According to DFT (PBEsol), SnGeSi12 in R3m, #160 (+0.75% equibiaxial strain in (0001)) has a unit cell dimension a of 3.931 angstrom, a cell length c of 66.95 angstrom, a calculated density of 2.938 g cm⁻³, an average nearest-neighbor distance of 2.371 angstrom, a d_min(Sn–first shell) of 2.507 angstrom and a d_max from Sn to its first coordination shell of 2.586 angstrom.
At the DFT (PBEsol) level, BAl5N6 in P3m1 shows a calculated direct band gap of 3.604 eV.
At the WC level, FeCo2Ni3 in C2/m shows a density of states at the Fermi level of 1.049 states/eV per atom, an electron spin polarization in an energy window around E_F of -71.23 % and a largest local spin magnetic moment μ_spin of 2.647 μB.
At the PBE+U level, RbMnAsO4 in Pnma, #62 shows an atomic volume of 20.3 Å3/atom.
According to PBE+U, CsMnGeO4 in Pna21, #33 has a largest local spin magnetic moment μ_spin of 3.890 μB.
According to SCAN, YLuTa2O8 in P2 has a directionally averaged hole effective mass (harmonic mean) of 1.968 mₑ.
According to HSE06@PBE, ordered Ga0.625Al0.375Se in P3m1, #156 has a calculated direct band gap of 2.072 eV.
According to DFT (PBE), tantala (Ta2O5) in Pmmn, #59 (+1.5% (100) biaxial strain, out-of-plane dimension fixed) has a CBM effective mass of 0.52 mₑ.
At the DFT (PBEsol) level, Sn3GeTe4 in R3m (-2.4% biaxial strain in the (10-10) plane) shows a cell length c of 10.57 angstrom, a calculated density of 6.682 g cm⁻³, an average nearest-neighbor distance of 2.955 angstrom, a d_min(Te–first shell) of 2.871 angstrom, a d_max from Te to its first coordination shell of 3.324 angstrom and an out-of-plane strain normal to (10-10) of 2.174 %.
According to DFT (PBE), BiScO3 in R3c has a calculated density of 7.111 g cm⁻³, an average nearest-neighbor distance of 2.113 angstrom, a unit cell dimension a of 5.780 angstrom, a cell length c of 14.62 angstrom and a mean Sc-site bond distance (CN = 6) of 2.143 angstrom.
According to HSE06 hybrid DFT, a 2D form of ordered HfS1.5Se0.5 has an electron affinity of 4.90 eV.
At the GFN1-xTB (tight binding) level, ordered In0.25Ga0.5Al0.25P in Amm2, #38 (-3% equibiaxial strain in (100)) shows an energy difference ΔE with respect to the unstrained lattice of 17.95 meV/atom and an average of the two in-plane principal stresses (tension taken as positive) of -4.267 GPa.
Experimentally, WIr (Pmma) has a volume of 14.78 Å³/atom (diffraction). At the PET-MAD-S 1.6 (machine-learned potential) level, WIr in P4/mmm, #123 shows an atomic volume of 15.0 Å3/atom.
At the PET-OMat-S (machine-learned potential) level, Mg5ZnSSe5 in Pm, #6 shows an atomic volume of 25.7 Å3/atom.
At the DFT (PBE) level, ordered CaHf0.5Zr0.5O3 in I4/m, #87 (remark: doubtful: it includes the strain energy of another functional's geometry) shows an E_f of -3.28 eV per atom.
At the WC level, HfCd in P4/nmm, #129 (fixed TiCd cell) shows an electronic DOS in a window of about ±0.2 eV centered on the Fermi energy of 0.479 states/eV per atom and an average v_F of 5.299 10⁵ m/s.
At the DFT (PBE) level, Pt4Ge3 in C2/m, #12 shows an electronic DOS in a window of about ±0.2 eV centered on the Fermi energy of 0.389 states/eV per atom.
According to r2SCAN meta-GGA, yttrium hexaboride (YB6) in Pm-3m, #221 (remark: without LO-TO splitting) has a highest Γ-point phonon frequency of 1346 cm^-1.
At the MACE-MPA-0 (machine-learned potential) level, La2ScAlO6 in P4/mmm, #123 shows a bulk modulus B of 177 GPa.
In the lab, unstrained SnSb (phase not stated) shows a band gap of 0 eV (a metal, no gap). At the r2SCAN meta-GGA level, tin antimonide (SnSb) in Pm-3m, #221 (fixed BiSb cell) shows a calculated band gap of 0.00 eV.
In experiments on ZrO2 (phase not stated), the band gap is 5.68 eV. According to r2SCAN meta-GGA, ZrO2 in Pbcn has a calculated band gap of 4.86 eV.
At the DFT (PBE) level, WMo2 in Fmmm, #69 (+1% strain applied along the [010] axis) shows a unit cell dimension a of 3.162 angstrom, a unit cell dimension b of 4.531 angstrom, a cell length c of 13.40 angstrom, a calculated density of 13.00 g cm⁻³, an average nearest-neighbor distance of 2.733 angstrom and a d_min(W–first shell) of 2.739 angstrom.
At the DFT-LDA level, zeta′-Au5Sn (-4.5% strain along [1-100], no Poisson relaxation) shows an electronic DOS in a window of about ±0.2 eV centered on the Fermi energy of 0.228 states/eV per atom, an energy difference ΔE with respect to the unstrained lattice of 29.62 meV/atom and a uniaxial stress σ (positive in tension) of -13.37 GPa.
Measurements on In0.5Ga0.5N (alloy, wurtzite, P63mc) find a band gap of 1.75 eV (film, 295 K, optical absorption). At the HSE06@PBE level, InGaN2 in P-4m2 shows a calculated band gap of 1.15 eV.
At the DFT (PBE) level, ordered Ta0.5Nb0.5 in R-3m, #166 shows a calculated density of 12.14 g cm⁻³, an average nearest-neighbor distance of 2.916 angstrom, a unit cell dimension a of 2.916 angstrom, a cell length c of 15.26 angstrom and a mean Ta-site bond distance (CN = 12) of 2.983 angstrom.
According to TPSS, sulphur (S) in Pm-3m, #221 (+0.5% strain applied along the [111] axis) has an electronic DOS in a window of about ±0.2 eV centered on the Fermi energy of 0.471 states/eV per atom and an average v_F of 14.80 10⁵ m/s.
According to DFT-LDA, ordered Ti0.5Zr0.5S2 in P-3m1, #164 (-2.4% equibiaxial strain in (0001)) has an energy difference ΔE with respect to the unstrained lattice of 12.75 meV/atom and an average of the two in-plane principal stresses (tension taken as positive) of -4.598 GPa.
According to rSCAN, D022 TiAl3 in I4/mmm has an atomic volume of 15.6 Å3/atom.
At the DFT (PBE) level, RuCo2NiSi8 in C2/m, #12 (+1% equibiaxial strain in (010)) shows an energy difference ΔE with respect to the unstrained lattice of 1.865 meV/atom and an average of the two in-plane principal stresses (tension taken as positive) of 2.076 GPa.
According to PBE+D3, Mg2PI in R3m has a stiffness matrix element C33 of 34.31 GPa and a stiffness matrix element C44 of 4.58 GPa.
At the revPBE+D3(BJ) level, KBi2 in Fd-3m, #227 (remark: doubtful: it includes the strain energy of another functional's geometry) shows an E_f of -0.28 eV per atom.
According to PET-MAD-S 1.6 (machine-learned potential), KSc2CuO4 in C2/m, #12 (under 2 GPa) has an atomic volume of 13.3 Å3/atom.